DFT results

tetragonal PbSnS2 in P4/mmm, no. 123
functional: PET-OMat-S (machine-learned potential)
VRH shear modulus G: 26.23 GPa
Young's modulus E in the Hill approximation: 68.01 GPa
single-crystal elastic constant C11: 88.90 GPa
single-crystal elastic constant C12: 58.97 GPa
single-crystal elastic constant C13: 18.70 GPa
single-crystal elastic constant C33: 130.2 GPa

ZrSe2 in Fm-3m
functional: GGA-PBEsol
remark: doubtful
electronic density of states near the Fermi level (within about 0.2 eV): 0.521 states/eV per atom

monoclinic NbSe2Br2 in C2/m, no. 12, (001) in-plane biaxial strain of +1.2%
functional: PBE+D3(BJ)
a-axis lattice constant: 6.682 Å
b: 11.82 Å
c: 6.974 Å
mass density: 5.334 g/cm3
average distance from each atom to its closest neighbor: 2.551 Å
min. Br–1NN distance: 2.761 Å
experimental value: NbSe2Br2 (C2/m): a = 6.662, b = 11.677, c = 7.083 Å (293 K, X-ray diffraction, on the paper's own axes)

orthorhombic ordered In0.75Al0.25P0.75Sb0.25 in Amm2, no. 38
functional: PET-OMat-S (machine-learned potential)
volume: 22 Å3/atom

rhombohedral RbNbN2 in R-3m, no. 166
functional: GW (G0W0@PBE)
computed direct band gap: 1.943 eV

K2MnF6 in Fm-3m, on the lattice of Rb2MnF6
functional: HSE
computed energy band gap: 5.5 eV

trigonal PbZnS2 in P3m1, no. 156
functional: PET-OMat-S (machine-learned potential)
single-crystal elastic constant C11: 65.97 GPa
single-crystal elastic constant C12: 26.67 GPa
single-crystal elastic constant C13: 19.00 GPa
single-crystal elastic constant C33: 46.72 GPa
single-crystal elastic constant C44: -12.61 GPa

trigonal PbHgSeTe in P3m1, no. 156
functional: GGA-PBEsol
mass density: 7.119 g/cm3
average distance from each atom to its closest neighbor: 2.811 Å
a-axis lattice constant: 4.380 Å
c: 8.627 Å
average of the 4 shortest interatomic distances from the Hg site: 2.715 Å

beta-quartz SiO2, (0001) in-plane biaxial strain of -2%
functional: PET-OMat-S+D3(BJ) (machine-learned potential)
elastic strain energy: 4.798 meV atom⁻¹
half-trace of the in-plane stress tensor (compression negative): -2.748 GPa

CoNi2Sn6 in I4/mmm, -0.8% biaxial strain in the (001) plane
functional: GGA-PBEsol
a-axis lattice constant: 4.325 Å
c: 18.63 Å
mass density: 8.471 g/cm3
average distance from each atom to its closest neighbor: 2.652 Å
min. Sn–1NN distance: 2.647 Å
maximum first-shell Sn–neighbour separation r_max: 3.129 Å

rhombohedral ordered CdS0.8Se0.2 in R3m, no. 160
functional: GGA-PBE
volume: 27 Å3/atom

cubic La2FeTiS6 in Fm-3m, no. 225, P = 1.5 GPa
functional: r²SCAN
volume: 19 Å3/atom

PbGe3Se4 in Pm
functional: GLLB-SC
computed energy band gap: 1.3 eV

double perovskite Ba2FeWO6 in Fm-3m, no. 225, (001) in-plane biaxial strain of +2%
functional: GGA-PBE
electronic density of states near the Fermi level (within about 0.2 eV): 0.251 states/eV per atom
spin polarization ratio near the Fermi energy: -100 %
largest local magnetic moment (spin contribution): 3.447 μ_B
experimental value: unstrained Ba2FeWO6 (I4/m): ordered moment = 3.49 μB (for Fe, 10 K, neutron powder diffraction)

tetragonal Pb2CGe in P-4m2, no. 115
functional: GGA-PBEsol
mass density: 8.395 g/cm3
average distance from each atom to its closest neighbor: 2.453 Å
a-axis lattice constant: 4.013 Å
c: 6.130 Å
average of the 2 shortest interatomic distances from the Pb site: 2.371 Å

rocksalt PbSe
functional: GGA-PBEsol
a-axis lattice constant: 6.103 Å
mass density: 8.362 g/cm3
average distance from each atom to its closest neighbor: 3.051 Å
min. Pb–1NN distance: 3.051 Å
maximum first-shell Pb–neighbour separation r_max: 3.051 Å
experimental value: a = 6.13 Å (powder X-ray diffraction), density = 8.274 g/cm³ (NaCl type, 300 K)

hexagonal Zr3Al3C5 in P6_3/mmc, no. 194, (10-10) in-plane biaxial strain of -1.5%
functional: PET-OMat-S (machine-learned potential)
volume: 12 Å3/atom

cubic Na2O in Fm-3m, no. 225, (110) in-plane biaxial strain of +2.4%
functional: HSE06@PBE
computed energy band gap: 3.3 eV

tetragonal NaBa4Bi3O in I4/mcm, no. 140, uniaxial strain ε = +2% along [001]
functional: GGA-PBEsol
volume: 36 Å3/atom

MoNiSi in F-43m
functional: rev-vdW-DF2
computed energy band gap: 0.0 eV

In2GaAlS6 in P-6m2
functional: SevenNet-0 (machine-learned potential)
single-crystal elastic constant C44: 30.45 GPa

Heusler AuCuZn2, uniaxial strain ε = +1% along [111]
functional: PBEsol+D3(BJ)
electronic density of states near the Fermi level (within about 0.2 eV): 0.246 states/eV per atom
⟨v_F⟩: 13.55 10⁵ m/s

MoSSe, sheet, +1.5% biaxial strain in its plane
functional: DFT-LDA
remark: doubtful
ionisation energy: 5.6 eV

cubic Cs3Bi in Fm-3m, no. 225, P = 2 GPa
functional: GGA-PBEsol
a-axis lattice constant: 8.779 Å
mass density: 5.965 g/cm3
average distance from each atom to its closest neighbor: 3.802 Å
experimental value: Cs3Bi (phase not stated) at ambient pressure: density = 5 g/cm³ (X-ray density)